CoTiAl6 [#187]; MACE-MPA-0 (machine-learned potential); C44: 54.69 GPa; Voigt-Reuss-Hill Poisson ratio ν_VRH: 0.312; isotropic aggregate VP: 7.214 km s⁻¹; polycrystalline shear wave velocity: 3.773 km s⁻¹; Debye temperature from elastic constants: 504.1 K
CoPd3Ni4 [#139]; PBEsol; C44: 126.8 GPa; Voigt-Reuss-Hill Poisson ratio ν_VRH: 0.314; isotropic aggregate VP: 5.662 km s⁻¹; polycrystalline shear wave velocity: 2.950 km s⁻¹; Debye temperature from elastic constants: 428.1 K
silver gallium telluride (AgGaTe2) [#115]; PBEsol; C44: 23.66 GPa; Voigt-Reuss-Hill Poisson ratio ν_VRH: 0.352; isotropic aggregate VP: 3.454 km s⁻¹; polycrystalline shear wave velocity: 1.651 km s⁻¹; Debye temperature from elastic constants: 178.2 K; vs experimental value: AgGaTe2 (I-42d): longitudinal speed of sound 2.99 km/s; AgGaTe2 (chalcopyrite, I-42d): Debye temperature 212 K
PbGeTeO6 [#188]; SevenNet-l3i5 (machine-learned potential); C44: 27.05 GPa; Voigt-Reuss-Hill Poisson ratio ν_VRH: 0.323; isotropic aggregate VP: 4.868 km s⁻¹; polycrystalline shear wave velocity: 2.489 km s⁻¹; Debye temperature from elastic constants: 342.4 K
NbRuCo [#194]; SevenNet-l3i5 (machine-learned potential); C44: 2.22 GPa; Voigt-Reuss-Hill Poisson ratio ν_VRH: 0.468; isotropic aggregate VP: 4.955 km s⁻¹; polycrystalline shear wave velocity: 1.213 km s⁻¹; Debye temperature from elastic constants: 171.0 K
BaSrIn2P2 [#164]; MACE-MPA-0 (machine-learned potential); C44: 22.43 GPa; Voigt-Reuss-Hill Poisson ratio ν_VRH: 0.263; isotropic aggregate VP: 3.705 km s⁻¹; polycrystalline shear wave velocity: 2.102 km s⁻¹; Debye temperature from elastic constants: 225.0 K
Ta2Ni [#139]; PBEsol; C44: 65.30 GPa
ZrNb2Al4 [#139]; SevenNet-0 (machine-learned potential); C44: 12.06 GPa; Voigt-Reuss-Hill Poisson ratio ν_VRH: 0.410; isotropic aggregate VP: 5.542 km s⁻¹; polycrystalline shear wave velocity: 2.165 km s⁻¹; Debye temperature from elastic constants: 278.8 K
LiLaPd [#189]; PET-OMat-S (machine-learned potential); C44: 22.89 GPa; Voigt-Reuss-Hill Poisson ratio ν_VRH: 0.325; isotropic aggregate VP: 3.450 km s⁻¹; polycrystalline shear wave velocity: 1.758 km s⁻¹; Debye temperature from elastic constants: 207.2 K
Ti7Rh6 [#166]; MACE-MPA-0 (machine-learned potential); C44: 34.68 GPa; Voigt-Reuss-Hill Poisson ratio ν_VRH: 0.356; isotropic aggregate VP: 5.594 km s⁻¹; polycrystalline shear wave velocity: 2.644 km s⁻¹; Debye temperature from elastic constants: 354.2 K
Sc2OsPd [P4/mmm]; PET-OMat-S (machine-learned potential); C44: 54.63 GPa; Voigt-Reuss-Hill Poisson ratio ν_VRH: 0.302; isotropic aggregate VP: 4.707 km s⁻¹; polycrystalline shear wave velocity: 2.507 km s⁻¹; Debye temperature from elastic constants: 321.7 K
HfZrAg [#129]; PET-MAD-S 1.6 (machine-learned potential); C44: 73.15 GPa; Voigt-Reuss-Hill Poisson ratio ν_VRH: 0.309; isotropic aggregate VP: 3.999 km s⁻¹; polycrystalline shear wave velocity: 2.104 km s⁻¹; Debye temperature from elastic constants: 254.3 K